| compound | symmetry | case | theory | remark | result | lab value |
|---|---|---|---|---|---|---|
| trigonal DyLuZn2Ga2 | #156 | - | DFT (r2SCAN) | - | mass density 8.75 g cm⁻³; signed distance to the hull of all other phases (positive above) -1 meV per atom; total DOS at the Fermi energy 0.12 per eV per atom | - |
| rhombohedral Ba4Zr2SnTeO12 | #146 | - | r2SCAN with independent particles and HSE06's gap, where absorption reaches 1 per μm | by direct transitions alone, 0.20 eV above the indirect gap | threshold energy hν for an absorption coefficient of 1 per micron 3.49 eV | - |
| orthorhombic Ba16CuZn3Ga4N16 | #44 | - | optB86b-vdW | - | mass density 5.59 g cm⁻³; signed distance to the hull of all other phases (positive above) 39 meV per atom; total DOS at the Fermi energy 0.35 per eV per atom | - |
| orthorhombic BaSi2 | - | temperature: 300 | DFT (r2SCAN) | - | phonon thermal conductivity κph in the direction where it is highest, from the Boltzmann equation with r2SCAN at 300 K 1.59 W/mK; directionally averaged lattice thermal conductivity κl at 300 K for a monoisotopic composition (Peierls–Boltzmann equation, r2SCAN) 1.45 W/mK; four-phonon scattering fraction for heat-carrying modes at 300 K from the Boltzmann transport equation with r2SCAN 4.9 %; phonon mean-free-path at a normalised accumulated thermal conductivity of 0.5 at 300 K (Peierls–Boltzmann equation, r²SCAN) 34.2 nm; r2SCAN-BTE κl ∥ a at 300 K 1.31 W/mK; κ_lat,b (300 K, BTE, r2SCAN) 1.59 W/mK | thermal conductivity 1.38 W/(m K) (polycrystal, 295 K) |